First-principles data

With HSE06, we obtain for InSbSe3 (R3m) a computed lowest direct band-gap energy E_dir of 0.719 eV. In experiments on InSbSe3 (Pnma), the band gap is 0.92 eV (optical measurement).
Calculations on CrMn2AlN (P4/mmm) with PBE yield a magnetic moment of 0.53 μ_B/atom.
With PBE+D3(BJ), we obtain for W3VS7Se (P3m1) (-2.4% biaxial strain in the (0001) plane) a unit cell dimension a of 3.091 Å, a lattice parameter c of 24.26 Å, a D_calc of 7.493 g/cm3, a mean nearest-neighbour (NN) spacing of 2.386 Å, a d_min(S–first shell) of 2.325 Å and a longest S–neighbour distance in the first coordination sphere of 2.395 Å.
Calculations on ordered In0.5Sc0.5N (P3m1) with B3LYP yield a computed lowest direct band-gap energy E_dir of 3.284 eV.
Calculations on GeSi2 (P-3m1) ((0001)-plane biaxial strain: +2.4%) with Tersoff (force field) yield a minimum optical phonon frequency ω_min at the Γ point (imaginary modes negative) of 107.6 cm^-1.
Calculations on TiCoAl2 (R3m) with PET-OMat-S (machine-learned potential) yield a bulk modulus B of 105 GPa.
With MACE-MPA-0 (machine-learned potential), we obtain for Ba2HfO4 (I4/mmm) a minimum optical phonon frequency ω_min at the Γ point (imaginary modes negative) of 77.14 cm^-1.
With PET-MAD-S 1.6+D3(BJ) (machine-learned potential), we obtain for TiSn2S4Se2 (P3m1) a ΔEf of -0.83 eV per atom.
Calculations on PbSnO2Se (P4/mmm) with PBEsol (remark: doubtful) yield a density of states within about 0.2 eV of the Fermi energy of 0.120 states/eV per atom.
With r²SCAN+rVV10, we obtain for ScBa2TaO6 (P4/mmm) (ordered P4/mmm structure with 67% unlike-atom pairs) (remark: doubtful: it includes the strain energy of another functional's geometry) a ΔEf of -3.58 eV per atom.
With PBEsol, we obtain for SnTeO4 (Cmmm) a mean clamped-ion dielectric constant of 7.032.
With PBE, we obtain for CoCu2 (P-3m1) a minimum optical phonon frequency ω_min at the Γ point (imaginary modes negative) of 96.79 cm^-1.
With HSE06@PBE, we obtain for LaAlO3 (Imma) a computed lowest direct band-gap energy E_dir of 5.660 eV. As measured, LaAlO3 (perovskite, R-3c) has a band gap of 5.6 eV.
With PBEsol, we obtain for Nb2TiVO8 (Pmmm) a density of states within about 0.4 eV of the Fermi energy of 0.502 states/eV per atom, a spin polarisation of the electronic states near the Fermi level of 45.61 % and a highest spin magnetic moment among all atomic sites of 1.360 μB.
Calculations on alpha-Ti (P63/mmc) with PET-OMat-S (machine-learned potential) yield a bulk modulus B of 108 GPa. As measured, it has a bulk modulus of 106 GPa (hcp).
With SevenNet-l3i5 (machine-learned potential), we obtain for MgMnTe2 (Cm) (+1.5% [001] uniaxial strain) a volume of 33.7 Å^3/atom.
With PBEsol, we obtain for ordered In0.8Al0.2As0.2Sb0.8 (R-3m) a volume of 25.6 Å^3/atom.
Calculations on Ti4V2Ag3O13 (C2/m) with PBE+U yield a ΔEf of -2.54 eV per atom.
Calculations on lanthanum yttrium oxide (LaYO3) (P3m1) with PBEsol yield a ΔEf of -3.56 eV per atom.
Calculations on CdPbSe2 (P3m1) with r²SCAN+SOC yield a me* of 0.38 m₀.
With PBEsol, we obtain for In3ScO6 (R3) ((0001)-plane biaxial strain: -1.5%) a unit cell dimension a of 5.382 Å, a lattice parameter c of 14.74 Å, a D_calc of 6.540 g/cm3, a mean nearest-neighbour (NN) spacing of 2.090 Å, a d_min(O–first shell) of 2.054 Å and a longest O–neighbour distance in the first coordination sphere of 2.262 Å.
Calculations on lead metagermanate (PbGeO3) (Cmcm) with PBE+D3(BJ) yield a me* of 0.58 m₀.
Calculations on PbAl2HfO6 (I-42m) with SevenNet-l3i5 (machine-learned potential) yield a volume of 10.5 Å^3/atom.
With PBE0, we obtain for LaScAl2O6 (Imm2) a computed lowest direct band-gap energy E_dir of 6.248 eV.
Calculations on Hf2TiVN4 (P4mm) (under an applied pressure of 8 GPa) with CHGNet 0.3.0 (machine-learned potential) yield a volume of 10.2 Å^3/atom.
With PBE+D3(BJ), we obtain for ordered Cd0.25Hg0.25Zn0.5Te (Cm) (uniaxial strain ∥ [010]: +3%, transverse dimensions constant) (remark: doubtful: the gap is so narrow that the bands may be inverted) a me* of 0.03 m₀.
Calculations on lithium niobite (LiNbO2) (P63/mmc) with WC yield a volume of 9.5 Å^3/atom. Experimentally, LiNbO2 (P63/mmc) has a volume of 9.66 Å³/atom (diffraction).
With GFN1-xTB (tight binding), we obtain for ordered Si0.5Ge0.5 (Pmma) ((010)-plane biaxial strain: +2%) a volume of 23.7 Å^3/atom.
Calculations on CoP2O4 (P42/mbc) with PBE+U yield a ΔEf of -1.76 eV per atom.
With HSE06, we obtain for Y2CdP2Br2 (R3m) ((0001) plane strained biaxially by +1.5%, remaining dimensions unchanged) a computed lowest direct band-gap energy E_dir of 1.278 eV.
Calculations on CoO (P42/mmc) (on the lattice of PdO) with PBEsol yield a density of states within about 0.2 eV of the Fermi energy of 1.996 states/eV per atom, an avg. Fermi velocity vF of 0.940 10⁵ m/s, a spin polarisation of the electronic states near the Fermi level of -71.94 % and a highest spin magnetic moment among all atomic sites of 1.214 μB. When unstrained CoO (NaCl type, Fm-3m) is measured, the ordered moment is 3.8 μB (for Co, extrapolated to 0 K).
With SCAN, we obtain for Pb3SnSeTe3 (P4/mmm) a Hill shear modulus of 27.41 GPa, an isotropic Young's modulus in the Voigt–Reuss–Hill (VRH) scheme of 68.63 GPa, a c11 of 81.95 GPa, a c12 of 49.83 GPa, a c13 of 7.88 GPa and a c33 of 119.8 GPa.